First-principles data

Calculations on antifluorite Li2S (Fm-3m) (+2% biaxial strain in the (001) plane, other dimensions held) with AM05 yield an ε(0) of 8.2.

Calculations on a sheet of TiPt2S2Se4 (-1% uniaxial strain along a shortest lattice vector) with DFT (PBEsol) yield an electron band mass of 0.72 mₑ.

Calculations on Ca$_2$Mg$_4$AsBi$_3$ (Cm, #8) with DFT-LDA yield a computed VBM–CBM gap of 0.63 eV.

Calculations on an atomically thin sheet of ZrVTiS$_6$ with revPBE yield a magnetization M of 0.11 μB per atom.

Calculations on Ga2SbAs (Pmm2) with DFT (PBE) yield a mean atomic volume of 26.8 Å³ per atom.

With DFT (PBE), we obtain for Ta$_2$YLaO$_8$ (P2, #3) (sheared by +4.5% between the [010] and [100] axes) a computed VBM–CBM gap of 3.97 eV.

With PET-OMat-S (machine-learned potential), we obtain for NiCu2Al (P2/m) (-0.5% biaxial strain in the (001) plane) a mean atomic volume of 12.0 Å³ per atom.

With DFT (PBEsol), we obtain for SrHfMn2Ga10 (Pmmm) an electronic density of states near the Fermi level (within about 0.4 eV) of 0.593 states/eV per atom.

Calculations on α-Ta (P = 8 GPa) with DFT (PBEsol) yield a lattice constant a of 3.242 Å, a mass per unit volume of 17.63 g/cc, an average nearest-neighbour interatomic distance of 2.808 Å, a shortest Ta nearest-neighbour distance of 2.808 Å, a largest Ta–ligand distance in the first coordination shell of 2.808 Å and a relative volume change of -3.497 %. When Ta (bcc, Im-3m) at ambient pressure is measured, a = 3.3 Å (298 K) and the density is 16.65 g/cm³.

Calculations on K$_3$SbS$_4$ (Cmc2$_1$, #36) (+1% (001) biaxial strain) with DFT (PBE) yield a lattice constant a of 11.01 Å, a b lattice parameter of 11.66 Å, a cell length c of 7.793 Å, a mass per unit volume of 2.438 g/cc, an average nearest-neighbour interatomic distance of 2.697 Å and a shortest S nearest-neighbour distance of 2.369 Å. Experiment gives K3SbS4 (Cmc21) a = 10.731, b = 11.279, c = 7.709 Å (powder, 295 K, synchrotron X-ray diffraction, on the paper's own axes).

Calculations on MoNi2Sn (Fm-3m) (+1.5% biaxial strain in the (001) plane) with MACE-MPA-0 (machine-learned potential) yield a mean atomic volume of 14.2 Å³ per atom.

With DFT (PBE), we obtain for an atomically thin sheet of CuCa$_2$O$_2$Br$_2$ (biaxially strained in plane by +1.6%) an electronic density of states near the Fermi level (within about 0.2 eV) of 0.132 states/eV per atom.

Calculations on Al$_2$CuRuNi$_2$ (P-4m2, #115) with DFT (PBE) yield a computed VBM–CBM gap of 0.00 eV.

With vdW-DF-cx, we obtain for NbS$_2$ (P-3m1, #164) a C13 of 14.54 GPa, a C33 of 59.71 GPa and a C44 of 25.33 GPa.

Calculations on Pb$_2$Si (Imm2, #44) (uniaxial [100] strain of +1.5%) with DFT-LDA yield an electronic density of states near the Fermi level (within about 0.2 eV) of 0.209 states/eV per atom, a strain energy of 0.851 meV per atom and a uniaxial stress (+ tensile, − compressive) of 0.616 GPa.

Calculations on monoclinic WNiO$_4$ (uniaxial [100] strain of +1%) with DFT (r2SCAN) (remark: not the ground state) yield a mean atomic volume of 10.6 Å³ per atom. Measurements on unstrained WNiO4 (P2/c) find a volume of 10.65 Å³/atom (diffraction).

With MACE-MPA-0+D3(BJ) (machine-learned potential), we obtain for Ga$_2$TeSe (P-3m1, #164) (uniaxial [0001] strain of -2.4%) a mean atomic volume of 26.6 Å³ per atom.

Calculations on full-Heusler GaMnCo$_2$ (uniaxial [110] strain of +3%) with SevenNet-l3i5 (machine-learned potential) yield a mean atomic volume of 11.8 Å³ per atom.

Calculations on ZnHfF6 (Fm-3m) with DFT (PBEsol) yield a computed minimum direct band gap of 6.568 eV.

Calculations on GeSi3O8 (P2/m) (-1% biaxial strain in the (001) plane) with rigid-ion Morse (force field) yield a strain energy of 3.304 meV per atom and an average in-plane normal stress (+ tensile, − compressive) of -6.162 GPa.

Calculations on BiS$_3$ (R3m, #160) with DFT (PBE) yield an electronic density of states near the Fermi level (within about 0.2 eV) of 0.529 states/eV per atom and an average electron speed at the Fermi level of 4.034 10⁵ m/s.

With hybrid DFT (HSE06), we obtain for ZrHfSrBaO$_6$ (P4$_2$/mmc, #131) (remark: doubtful: it includes the strain energy of another functional's geometry) a relative energy vs. F-43m ordering of 0.109 meV per atom.

Calculations on MoWSe$_4$ (P-6m2, #187) with PBE+D3(BJ) yield a wavenumber of the lowest-lying optical phonon at the Brillouin zone centre (negative if imaginary) of 28.46 cm^-1.

Calculations on Co3InN (Pm-3m) with DFT (PBE) yield an electronic density of states at the Fermi level N(E$_F$) of 0.527 states/eV per atom, a near-E$_F$ spin polarization of -31.02 % and a maximum local spin moment of 0.952 Bohr magnetons.